Within SevenNet-0 (machine-learned potential), ZnZrO3 (space group R3c) is found to have a bulk modulus of 165 GPa.

Measurements on SnS (Pnma) find a bulk modulus of 38.68 GPa (polycrystal, 97% dense, ultrasonic speeds). Within optB88-vdW, rock-salt tin monosulfide is found to have a bulk modulus of 52 GPa.

Within PET-OMat-S (machine-learned potential), Mg6S4SeTe (space group P3m1) is found to have a bulk modulus of 47 GPa.

InAlO3 (space group Pm-3m) was studied in DFT-PBE, where its bulk modulus equals 177 GPa.